Computed values

Experiment gives YZnAsO (P4/nmm) a band gap of 1.9 eV (optical). We ran DFT-HSE06 on YZnAsO (P4/nmm) and found that its computed minimum vertical gap between the valence and conduction bands is 1.81 eV, its computed Eg (with SOC) is 1.71 eV, its volumetric mass density is 5.89 g/cm^3 and its energy relative to competing phases is -15 meV/atom.
We ran DFT-r2SCAN on C15b Laves phase MgCu₄Sn and found that its volumetric mass density is 7.73 g/cm^3, its energy relative to competing phases is -23 meV/atom, its E_coh per atom is 3.54 eV/atom and its electronic DOS g(EF) is 0.14 per eV per atom.
We ran DFT-PBEsol on Hf₁₂N₁₃ (R3̄) and found that its compression modulus is 266 GPa.
When LiTaN₂ (R3̄m) is calculated with DFT-r2SCAN, the shear modulus μ is 104 GPa and the Young's modulus is 253 GPa.
When Cs₆ZnAs₂Te (R3̄m) is calculated with G0W0@r2SCAN, the computed QP gap at the G0W0 level is 2.05 eV.
When Sc₂CuAl(3 1 1) surface (Fm3̄m) is calculated with DFT-r2SCAN, the surface formation energy is 1.59 J/m2.
We ran r2SCAN+rVV10 on Ag₅Bi₄Se₄S₅(3 1 0) surface (I4/mmm) and found that its electron work function is 4.53 eV.
When the (20-3) surface of Ni11Mn3O16 (C2/m) is calculated with r2SCAN+U (remark: may be polar), the surface formation energy is 1.47 J/m2.
We ran DFT-r2SCAN on NaLaSb₂O₇ (Imma) and found that its compression modulus is 149 GPa.
When Cu₄BeSi₂S₇ (Cc) is calculated with DFT-HSE06, the computed band gap is 1.85 eV.
When AgNb₂Se₄ (R3̄m) is calculated with r2SCAN+rVV10, the volume per atom is 20.9 Å³/atom.
When Mg₂Pd₂Al (I4/mmm) is calculated with DFT-r2SCAN, the formation energy is -0.68 eV/atom.